tetragonal Cu2LaSi2 (I4/mmm) / DFT (PBE) / average volume per atom: 17 Å3/atom
wurtzite zinc telluride, at a pressure of 3 GPa / DFT (PBEsol) / average volume per atom: 27 Å3/atom [experiment: ZnTe (P63mc) at ambient pressure: volume = 27.59 Å³/atom (diffraction)]
dhcp silver, at a pressure of 7.5 GPa / SCC-DFTB (tight binding) / average volume per atom: 18 Å3/atom [experiment: Ag (P63/mmc) at ambient pressure: volume = 18.04 Å³/atom (diffraction)]
zinc-blende InP (F-43m) / LAK / average volume per atom: 27 Å3/atom [experiment: volume = 25.41 Å³/atom (diffraction)]
zincblende cadmium telluride, +2.4% biaxial strain parallel to (001) / DFT (PBEsol) / average volume per atom: 35 Å3/atom [experiment: unstrained CdTe (F-43m): volume = 34.01 Å³/atom (diffraction)]
tetragonal Mo2Ti (I4/mmm) / DFT (PBEsol) / average volume per atom: 15 Å3/atom
AlB2-type vanadium diboride (P6/mmm) / DFT (PBEsol) / average volume per atom: 8 Å3/atom [experiment: volume = 7.93 Å³/atom (295 K, diffraction)]
OsO2 (P42/mnm), +2% biaxial strain in the (001) plane / r2SCAN meta-GGA / average volume per atom: 11 Å3/atom [experiment: unstrained OsO2 (P42/mnm): volume = 10.75 Å³/atom (diffraction)]